ordered In0.5Ga0.5S, ultrathin sheet, 2L, θ = 180°, S-over-hollow registry by HSE06@PBE (remark: doubtful) => CBM depth below vacuum 4.57 eV
rutile GeO2 (space group P42/mnm) by r²SCAN (remark: doubtful: it includes the strain energy of another functional's geometry) => formation energy -1.85 eV per atom; vs expt.: formation enthalpy -580.1 kJ/mol (298.15 K)
AlCdC2Ni6 (space group P4/mmm), 1 + 1 superlattice by MACE-MPA-0 (machine-learned potential) => Hill-averaged shear modulus GH 62.69 GPa, aggregate Young's modulus Y (VRH) 168.4 GPa, ν_VRH 0.343, longitudinal acoustic velocity (polycrystalline average) 5.829 km s⁻¹, speed of sound (shear waves, polycrystal) 2.846 km s⁻¹, Debye temperature from elastic constants 427.2 K
ZrTaSi2 (space group Pmn2_1, no. 31) by PET-MAD-S 1.6 (machine-learned potential) => B0 166 GPa
A15 Mo3Ir by GGA-PBE => mean atomic volume 15.5 A^3/atom
zirconium(IV) sulfide, ultrathin sheet, bilayer, 180° twist, S on top of S by LDA => calculated band gap 0.79 eV
NiClBr, sheet, two layers, turned 180°, Cl over Br by LDA (remark: doubtful) => ionization potential 5.30 eV
LiAsSe2 (space group Cm, no. 8) by GW (G₀W₀@PBE) => calculated band gap 0.63 eV; vs expt.: LiAsSe2 (Cc): band gap 1.11 eV (powder)
ordered Al0.5Ga0.5N (space group Pmn2_1, no. 31), 2/2 superlattice by GGA-PBE (remark: doubtful) => direction-averaged hole mass mh (harmonic mean) 0.876 m₀
KTlTeCl6 (space group R-3m, no. 166), 2/2 superlattice by PW91 => direction-averaged hole mass mh (harmonic mean) 1.971 m₀
GaAlSbAs (space group Cm, no. 8), 2/2 superlattice by GGA-PBE => calculated band gap 0.74 eV
Ca2PbSn5 (space group Pmmm, no. 47) by GGA-PBEsol => calculated band gap 0.00 eV
GeScSbSe4, ultrathin sheet by PBE+D3(BJ) => formation energy -0.42 eV per atom
WSeTe, ultrathin sheet, bilayer, 180° twist, Te on top of W by LDA => calculated band gap 0.85 eV
WGeSi (space group I4mm, no. 107) by GGA-PBE => formation energy -0.11 eV per atom
NaLiNb2O6 (space group R3, no. 146), 1/1 superlattice by PET-OMAD-S (machine-learned potential) => mean atomic volume 11.4 A^3/atom
MoSeTe, ultrathin sheet, bilayer, parallel stacking, Te over Mo by r²SCAN (remark: doubtful) => CBM depth below vacuum 4.91 eV
TaNbW2Mo2 (space group Aem2, no. 39), 2/2 superlattice by LDA => formation energy -0.08 eV per atom
Tl2TeCl6 (space group Fm-3m, no. 225) by r²SCAN => formation energy -0.96 eV per atom
ordered Al0.5In0.5N (space group R-3m, no. 166) by WC => calculated band gap 1.67 eV; vs expt.: Al0.5In0.5N (alloy, wurtzite, P63mc): optical gap 2.56 eV (film, sputtered on sapphire, degenerate n-type 10^20-10^21 cm-3, Burstein-Moss shifted)
ordered BaTe0.5Se0.5 (space group P4/nmm, no. 129), 4/4 superlattice by GGA-PBEsol => mean atomic volume 38.9 A^3/atom
A15 Nb3Ir by vdW-DF-cx (remark: doubtful: it includes the strain energy of another functional's geometry) => formation energy -0.41 eV per atom
ZrWSSe3 (space group P-3m1), 2 + 2 superlattice by optB88-vdW => average DOS within approximately ±0.4 eV of the Fermi level 0.233 states/eV per atom
lead(II) iodide, ultrathin sheet, bilayer, parallel stacking, I over Pb by PBE+D3(BJ) => binding energy per unit area between the two layers 0.186 J m⁻²